{"formula": "SbVBr8", "sg": "P2", "case": "-4.5% biaxial strain in the (010) plane, other dimensions held", "xc": "SevenNet-l3i5+D3(BJ) (machine-learned potential)", "E(ε) − E(0) [meV atom⁻¹]": 13.05, "mean biaxial stress (tension positive) [GPa]": -1.795}
{"formula": "BaTiO3", "sg": "Amm2", "case": "biaxially strained by -1.2% in the (100) plane", "xc": "SevenNet-l3i5 (machine-learned potential)", "remark": "without LO-TO splitting", "highest-frequency Γ mode without LO–TO splitting [1/cm]": 535, "observed": "unstrained BaTiO3 (Amm2): highest zone-centre phonon 532 cm⁻¹ (Raman scattering)"}
{"formula": "Sc2InN3", "sg": "P-3m1", "case": "biaxially strained by +2% in the (0001) plane", "xc": "GGA-PBE", "E(ε) − E(0) [meV atom⁻¹]": 11.91, "mean biaxial stress (tension positive) [GPa]": 8.120}
{"formula": "Mn3AgZn4", "sg": "Cmmm", "xc": "DFT-LDA", "net magnetic moment μ [μB/atom]": 1.0}
{"formula": "ordered MoSe0.5S1.5", "case": "2D sheet", "xc": "PW91", "electron band mass [m₀]": 0.49}
{"formula": "ordered Cs0.5K0.5I", "sg": "P-3m1", "xc": "GGA-PBE", "orientationally averaged effective hole mass (harmonic average) [m₀]": 1.248, "Hill shear modulus [GPa]": 4.42, "E_Hill [GPa]": 11.42, "elastic stiffness constant C11 [GPa]": 13.09, "elastic stiffness constant C12 [GPa]": 6.95}
{"formula": "Hf2ZrSi3O12", "sg": "P1", "xc": "WC", "electron band mass [m₀]": 2.41}
{"formula": "chalcopyrite MgSiP2", "sg": "I-42d", "case": "-1.5% biaxial strain in the (001) plane", "xc": "GGA-PBE", "atomic volume [Å³ per atom]": 21, "observed": "unstrained MgSiP2 (I-42d): volume 20.65 Å³/atom (diffraction)"}
{"formula": "Co2GaSn", "sg": "P4/mmm", "case": "at 6 GPa", "xc": "GGA-PBEsol", "⟨vF⟩ [10⁵ m/s]": 4.363, "largest single-site spin moment (m_max) [Bohr magnetons]": 0.694}
{"formula": "WCoCuAl", "sg": "P4mm", "case": "+1% uniaxial deformation along [100]", "xc": "EAM (force field)", "E(ε) − E(0) [meV atom⁻¹]": 0.204, "axial stress under uniaxial loading (tensile positive) [GPa]": 0.484}
{"formula": "PdPtAsI", "sg": "P3m1", "xc": "GGA-PBE", "density of states N(E) averaged over approximately EF ± 0.2 eV [states/eV per atom]": 0.634, "⟨vF⟩ [10⁵ m/s]": 3.421}
{"formula": "Ge3SeTe2", "sg": "C2/m", "case": "at 1 GPa", "xc": "r²SCAN", "theoretical band gap Eg [eV]": 0.2}
{"formula": "Ge2BiGaS5", "sg": "P3m1", "xc": "HSE06@PBE", "theoretical band gap Eg [eV]": 0.7}
{"formula": "ordered SnS1.75Se0.25", "sg": "R3m", "xc": "HSEsol", "theoretical band gap Eg [eV]": 1.7}
{"formula": "BaHfN2", "sg": "R3m", "case": "biaxially strained by +1.2% in the (0001) plane", "xc": "PET-MAD-S 1.6+D3(BJ) (machine-learned potential)", "atomic volume [Å³ per atom]": 20}
{"formula": "ScIn2AlN4", "sg": "P-42m", "xc": "GGA-PBE", "remark": "without LO-TO splitting", "highest-frequency Γ mode without LO–TO splitting [1/cm]": 630}
{"formula": "InB4N5", "sg": "R3m", "xc": "optB88-vdW", "theoretical band gap Eg [eV]": 0.0}
{"formula": "L12 Pd3Fe", "sg": "Pm-3m", "xc": "GGA-PBE", "atomic volume [Å³ per atom]": 15}
{"formula": "YSc2GaN4", "sg": "R-3m", "xc": "TPSS", "electron band mass [m₀]": 0.31}
{"formula": "Ba2HgFeS4", "sg": "P4/mmm", "case": "biaxially strained by -0.5% in the (110) plane", "xc": "GGA-PBEsol", "ε⊥ (normal to the (110) plane) [%]": 0.253}
{"formula": "SnPbSTe", "sg": "Pmn21", "case": "-3% biaxial strain in the (010) plane, other dimensions held", "xc": "rev-vdW-DF2", "E(ε) − E(0) [meV atom⁻¹]": 13.43, "mean biaxial stress (tension positive) [GPa]": -2.132}
{"formula": "Cd5ZnS3Se3", "sg": "P3m1", "case": "biaxially strained by -1% in the (0001) plane", "xc": "PBE+D4", "atomic volume [Å³ per atom]": 26}
{"formula": "Ru6PdNiSi4", "sg": "Pm", "case": "-2.25% biaxial strain in the (001) plane, other dimensions held", "xc": "GGA-PBE", "mean nearest-neighbour distance [angstrom]": 2.409, "shortest Ni nearest-neighbour distance [angstrom]": 2.427, "longest center-to-vertex distance in the Ni coordination polyhedron [angstrom]": 2.826}
{"formula": "SrCaZr2O6", "sg": "Imm2", "xc": "SevenNet-l3i5 (machine-learned potential)", "bulk modulus [GPa]": 150}